Calculated properties

Experiment gives CuGaO2 (Pna21) a band gap of 1.47 eV (powder, diffuse reflectance absorption edge).
Q: What does r2SCANh give for CuGaO2 (Pna2_1)?
A: The calculated band gap is 1.09 eV.

Q: What does optB88-vdW give for AuAsTe (Pca21)?
A: The theoretical density is 8.30 g/cm³.

Task: estimate the DFT-r2SCAN result for NaNi2O4 (P2_1/m).
Answer: theoretical density 4.44 g/cm³, formation energy with respect to competing phases -8 meV atom⁻¹ and E_coh per atom 4.37 eV per atom

Task: estimate the r2SCAN+U result for MnV3O6 (P1).
Answer: maximum local magnetic moment 4.08 Bohr magnetons, magnetic polarization J 0.00 T and energy of the lowest non-ferromagnetic order relative to the ferromagnetic state -12 meV per magnetic atom

Task: estimate the DFT-PBE result for Nd5Sb3 (P6_3/mcm) (remark: 4f moments left out).
Answer: magnetic moment 0.00 μB/atom

Q: What does DFT-PBE give for MnRu4Si3 (P4/mmm)?
A: The atomic volume is 12.8 A^3/atom.

Q: What does r2SCAN+D4 give for (BrCl)(ICl) (Aem2)?
A: The frequency of the most intense Raman mode above 50 cm⁻¹ is 281 cm^-1, the differential Raman cross-section per unit volume of the most intense peak above 50 cm⁻¹ is 18639.4 10⁻⁹ per cm and steradian, the combined scattering efficiency of all Raman peaks above 50 cm⁻¹ (longitudinal optical phonons omitted) is 47460.9 10⁻⁹ per cm and steradian, the area fraction of the most intense Raman band among all bands above 50 cm⁻¹ (excluding longitudinal modes) is 39 % and the highest zone-centre vibrational wavenumber excluding the longitudinal-optical (LO) shift is 359 cm^-1.

Q: What does DD-r2SCANH with spin-orbit coupling give for SrCuScSe3 (P2_1/m)?
A: The excess of the smallest direct bandgap over the fundamental bandgap at the DD-r2SCANH level is 0.04 eV.

Q: What does DFT-r2SCAN give for Rb2Ir2F13 (P-1)?
A: The atomic volume is 16.6 A^3/atom.

Q: What does DFT-r2SCAN give for BaSi3 (P6_3/mmc)?
A: The theoretical density is 3.92 g/cm³, the formation energy with respect to competing phases is 116 meV atom⁻¹, the E_coh per atom is 4.24 eV per atom and the density of states at the Fermi level is 0.34 per eV per atom.

Q: What does DFT-r2SCAN give for PbPtF6 (R-3m)?
A: The magnetic moment is 0.00 μB/atom.

Task: estimate the r2SCAN+rVV10 result for LaYI3 (C2/m).
Answer: formation energy with respect to competing phases 69 meV atom⁻¹

Q: What does DFT-r2SCAN give for BeSiO3 (Aem2)?
A: The r2SCAN high-frequency relative permittivity is 2.54.

Q: What does DFT-HSE06 give for CrMoO4 (Cmmm)?
A: The magnetic moment is 0.00 μB/atom.

Task: estimate the r2SCAN linear response result for Pb2VTcO6 (C2/m).
Answer: width of the magnon spectrum calculated by linear response 178 meV, Weiss constant θ from linear-response J_ij -348 K, spin-wave velocity (linear response) 56.8 km/s and mean-field T_N from linear-response exchange constants 549 K

Q: What does r2SCAN+rVV10 give for Sc(OH)2Br (P-1)?
A: The formation enthalpy is -2.10 eV per atom.